Simulation summary

Compound  Symmetry  Case  Theory  Remark  Result  lab value
CoNi  Pbcm  (010) face  r2SCAN meta-GGA  -  surface energy 2.31 J/m2  -
C49-TiSi2/SiGe(001) stack  -  -  r2SCAN meta-GGA  -  interface energy 1.55 J/m²  -
chalcopyrite CuBS2  -  -  HSE06 hybrid DFT  -  calculated least direct gap 2.76 eV  band gap 3.61 eV (powder, UV-Vis diffuse reflectance)
AlN(0001)A with a Hf(0001) overlayer, lattice match 3  -  -  r2SCAN+rVV10  -  shortest distance across 2.03 Å; interface dipole -0.505 eV  -
AlGaN2(110) [wurtzite (10-10)] with a CaAg(010) overlayer  -  -  r2SCAN+rVV10  this method failed a lab check: work of separation  work of separation 1.81 J/m²  -
Im-3m Cr(110) on Fd-3m MgAl2O4(110)  -  -  r2SCAN+rVV10 with HSE06 band edges  this method failed a lab check: a barrier's change between two metals on one substrate  electron barrier 3.06 eV; hole barrier 4.21 eV  -
c-BN(110) with a TiGe2(111) overlayer, lattice match 3  -  -  r2SCAN+rVV10  this method failed a lab check: work of separation  work of separation 0.385 J/m²  -
Si(100) with a Pt2B(0001) overlayer, lattice match 4  -  -  r2SCAN+rVV10  this method failed a lab check: work of separation  work of separation 3.64 J/m²  -
Re(0001)–1L-GeSe interface  -  -  r2SCAN+rVV10  the sheet didn't stay whole  unrelaxed work of separation 2.45 J/m²; spacing 2.35 Å; work function of the contact 5.04 eV; change of vacuum level on adding the sheet -0.650 eV  -
Nb(110)/Sr-terminated SrZrO3(010) (orthorhombic perovskite type)  -  -  r2SCAN+rVV10  -  spacing 2.49 Å  -
CuMg2AlS4  Pmn21  partner: Ag(001)  r2SCAN+rVV10  -  work of adhesion to Ag(001) by r2SCAN+rVV10 0.87 J/m²; wetting ratio with Ag(001) by r2SCAN+rVV10 0.34  -
BaF2(110)/HfSiO4(100)  -  -  r2SCAN+rVV10 with HSE06 band edges  -  valence offset (film less substrate) -1.39 eV; conduction offset (film less substrate) 0.157 eV  -
I4/m Ti5Se4(100) on P42/mnm SnO2(110)  -  -  r2SCAN+rVV10  -  shortest distance across 1.76 Å; interface dipole -2.46 eV  -
AlN(0001)B with a CuMnAs(110) overlayer, lattice match 2  -  -  r2SCAN+rVV10  -  shortest distance across 1.94 Å  -
Pb(111) on Ca-ended CaSnO3(010) (orthorhombic perovskite structure)  -  -  r2SCAN+rVV10  this method failed a lab check: a work of adhesion's change between two substrates  work of separation 0.580 J/m²; work of adhesion (at most twice the metal's surface energy) 0.578 J/m²; contact angle 76.1 degrees  -
MgO2H2(0001)/hexagonal CdS(0001)A  -  -  r2SCAN+rVV10 with HSE06 band edges  -  valence offset (film less substrate) -0.785 eV; conduction offset (film less substrate) 3.57 eV  -
trigonal La2O3(0001) with a GaAs(111)A overlayer, lattice match 2  -  -  r2SCAN+rVV10  -  work of separation 1.24 J/m²; shortest distance across 2.01 Å; interface dipole 1.40 eV  -
NaBr(100)/cubic CuI(100)  -  -  r2SCAN+rVV10 with HSE06 band edges  -  valence offset (film less substrate) -2.57 eV; conduction offset (film less substrate) 0.211 eV  -
CaF2(111)/Rb2PtCl6(111)  -  -  r2SCAN+rVV10 with HSE06 band edges  -  valence offset (film less substrate) -1.59 eV; conduction offset (film less substrate) 4.89 eV  -
cubic LaAlO3(110) with a CsH(110) overlayer  -  -  r2SCAN+rVV10  -  work of separation 0.966 J/m²; shortest distance across 1.75 Å; interface dipole -2.76 eV  -
As2Se3(010) with a Zn2SnO4(100) [spinel (110)] overlayer, lattice match 2  -  -  r2SCAN+rVV10  -  work of separation 0.650 J/m²; shortest distance across 1.91 Å; interface dipole -0.126 eV  -
Na5Mg6Zn4Al5S20  I-4  -  r2SCAN meta-GGA  -  formation energy -1.37 eV/atom  -
Pd(110) with a CrO2(100) overlayer, lattice match 2  -  -  r2SCAN+rVV10  -  shortest distance across 2.03 Å; contact potential 1.78 eV  -
ScAlN2(010) [wurtzite (10-10)] with a BaBr2(001) overlayer, lattice match 2  -  -  r2SCAN+rVV10  -  work of separation 0.854 J/m²; shortest distance across 2.69 Å; interface dipole -0.0488 eV  -
La2O2S(0001)/InSe(0001) [P6_3/mmc]  -  -  r2SCAN+rVV10 with HSE06 band edges  -  valence offset (film less substrate) 0.186 eV; conduction offset (film less substrate) 3.15 eV  -
W(110) on Y2SiO5(−111) (X2 oxyorthosilicate structure)  -  -  r2SCAN+rVV10  -  spacing 1.78 Å  -
Ta2Ni(211) contact on tetragonal GeO2(100)  -  -  r2SCAN+rVV10 with HSE06 band edges  this method failed a lab check: a barrier's change between two metals on one substrate  electron barrier -0.215 eV; hole barrier 3.97 eV  -
BiF3(101)/Ge(111)  -  -  r2SCAN+rVV10 with HSE06 band edges  -  valence offset (film less substrate) -5.12 eV  -
bilayer with PtSeS on top of MoSe2  -  -  r2SCAN+rVV10  -  binding energy 16.3 meV/Å²; spacing 3.39 Å; interface dipole 0.160 eV  -
Fm-3m NiSi2(111) on R3m InGaZnO4(11-20)  -  -  r2SCAN+rVV10 with HSE06 band edges  this method failed a lab check: a barrier's change between two metals on one substrate  electron barrier -0.131 eV; hole barrier 3.12 eV  -
Ta6AlC6O2  P-4m2  -  r2SCAN meta-GGA  the crystal is unstable  energy given off on taking up solid Cu 0.00 eV per Cu atom  -
Pnma SnSe(100) on F-43m BeTe(110)  -  -  r2SCAN+rVV10 with HSE06 band edges  -  valence offset (film less substrate) 0.836 eV; conduction offset (film less substrate) -0.565 eV  -